Calculations on a neutral Ga vacancy (4-fold site) in Sr2Pt4Ga3As [C222] (30-atom cell) with r²SCAN yield an average outward breathing displacement of the defect's nearest neighbours of 0.054 Å and a greatest distance moved by any host atom of 0.097 Å.
With MACE-MPA-0 (machine-learned potential), we obtain for Co substituting for Ge in A15 Mo3Ge [Pm-3n] (1 in 8) a substitution energy of 0.9 eV.
Calculations on ordered In0.5Ga0.5N [R3m] with LDA yield a calculated largest energy gap near the Fermi level of 0.208 eV and a calculated energy of the lowest unoccupied state relative to the highest occupied state of 0.208 eV. Measurements on In0.5Ga0.5N (alloy, wurtzite, P63mc) find a band gap of 1.75 eV (film, 295 K, optical absorption).
Calculations on YScCTe [P63mc] with GGA-PBEsol yield a lowest optical-branch frequency at the BZ center (negative for an imaginary mode) of 76.53 cm⁻¹.
Calculations on the (100) face of ordered PtGe0.5Sn0.5 [Pmmn] (11.9 Å film) with v2-sregTM yield a work function of 4.7 eV.
Calculations on Ti4BiSb3 [R3] with vdW-DF-C09 (remark: doubtful: it includes the strain energy of another functional's geometry) yield a TiBi–TiSb mixing energy (P213 endmembers as reference) of 5.489 meV per atom.
Calculations on the (11-20) face of RhCoPt2 [R-3m] (8.1 Å film) with r²SCAN yield a net magnetization of 1.1 μB/atom.
With GGA-PBEsol, we obtain for Ni2CuAl2 [P3m1] a bulk modulus K of 147 GPa.